DFT results

| Formula | Space group | Case | Functional | Remark | CBM depth below vacuum [eV] | measured |
|---|---|---|---|---|---|---|
| cubic cesium yttrium silver fluoride (Cs2YAgF6) | Fm-3m, cubic | (110) facet, 10.0 Å thick film | r2SCAN+D3(BJ) | - | 2.92 | - |
| tetragonal ordered InP0.4As0.4Sb0.2 (100) surface | I-4m2, tetragonal | 4.3 Å thick film | GGA-PBEsol | - | 3.75 | - |
| indium phosphide (InP) | - | (110) facet, 6.3 Å thick film | GGA-PBE | - | 4.49 | electron affinity = 4.4 eV ((110) face, derived from the photoelectric threshold) |
| PtSSe | - | nanosheet | HSE06@PBE | doubtful | 4.55 | - |